DFT results

formula  symmetry  case  functional  remark  result  measured
PdCu₂In  P4/mmm  -  MACE-MPA-0 (machine-learned potential)  without LO-TO splitting  highest zone-center phonon frequency 190 cm-1  -
InAl₃P₂Sb₂  R3m  +1% biaxial strain in the (0001) plane  DFT (r2SCAN)  -  volume 27 Å³/atom  -
Al₅P₄Sb  R3m  -0.5% biaxial strain in the (0001) plane  HSEsol  -  calculated smallest direct gap 1.370 eV  -
Rb₂KAu₃Bi₂  R-3m  -  HSE12s  -  volume 35 Å³/atom  -
BiSb₃STe₅  Pm  +2.4% uniaxial strain along [001]  rVV10  -  energy relative to the unstrained cell 1.607 meV/atom; uniaxial stress, positive in tension 0.627 GPa  -
InGaAl₂P₄  P-4m2  -  DFT (r2SCAN)  -  calculated band gap 1.9 eV  -
Cu₂ZnI₃Cl  Cm  -  GFN1-xTB (tight binding)  -  hole mass (harmonic mean over directions) 1.182 m_e; shear modulus (Hill average) 13.17 GPa; Young's modulus (Hill average) 34.64 GPa; highest zone-centre vibration of the computed cell 230.3 cm⁻¹; energy of mixing from Cu2ZnI4 and Cu2ZnCl4 in the P-42m structure -13.05 meV/atom; Poisson's ratio (Hill average) 0.315  -
Sc₄AsS₃  I4/mmm  -  HSE12  -  density of states within about 0.4 eV of the Fermi level 0.353 states/eV per atom  -
LaLuO3  P-6m2  -  hybrid DFT (HSE06)  -  volume 20 Å³/atom  -
beta-tungsten monoboride  Cmcm  -  PET-OMAD-S (machine-learned potential)  -  volume 10 Å³/atom  WB (I41/amd): volume = 10.27 Å³/atom (diffraction)
Mo₂Ag₂Cu  I4mm  at 12 GPa  HSE12s+SOC  -  density of states within about 0.2 eV of the Fermi level 0.522 states/eV per atom  -
Ba₃SrBr₄I₄  I4mm  -  PET-OMat-S (machine-learned potential)  -  highest zone-centre vibration of the computed cell 133.7 cm⁻¹; energy of mixing from BaBrI and SrBrI in the P4/nmm structure 3.246 meV/atom  -
Ta₄NbVN₆  P-6  -  rMS-RPBEl  -  volume 11 Å³/atom  -
La₂AlSi₂  Immm  -  DFT (r2SCAN)  -  formation energy -0.7 eV/atom  -
Li2Ba2ZrS5  C2/m  +0.5% biaxial strain in the (001) plane  evGW0@r2SCAN  -  calculated band gap 2.5 eV  -
LaRh₂B₂O  I4/mmm  +4.5% shear strain between [110] and [001]  DFT (r2SCAN)  -  density of states within about 0.2 eV of the Fermi level 0.334 states/eV per atom; energy relative to the unstrained cell 7.393 meV/atom; shear stress 4.137 GPa  -